Q: What does DFT-LDA give for Sr2Au2ZnSi5 in Amm2 (-1% uniaxial strain along [100])?
A: The mean atomic volume is 19 Å³/atom.

Task: estimate the HSE06 hybrid DFT result for Pb₆CdSe₇ in #139.
Answer: mean atomic volume 29 Å³/atom

Q: What does r²SCAN+SOC give for Ba₂CdBi₂ in #36?
A: The mean atomic volume is 40 Å³/atom.

Task: estimate the PET-OMat-S+D3(BJ) (machine-learned potential) result for HfSnS₄ in #156.
Answer: mean atomic volume 22 Å³/atom

Task: estimate the r²SCAN+D4 result for 9R perovskite BaSiO₃ (uniaxially strained by -4.5% along [11̄00]).
Answer: mean atomic volume 11 Å³/atom

Q: What does r2SCAN meta-GGA give for PbGe5SiC in Pmm2?
A: The mean atomic volume is 21 Å³/atom.

Q: What does optPBE-vdW give for rhombohedral KNbO₃ in #160?
A: The mean atomic volume is 13 Å³/atom.
Measurements on KNbO3 (P4mm) find a volume of 12.98 Å³/atom (diffraction).

Q: What does MACE-MPA-0 (machine-learned potential) give for AgNO3 in R3c?
A: The mean atomic volume is 14 Å³/atom.
In the lab, AgNO3 (Pbca) shows a volume of 12.97 Å³/atom (diffraction).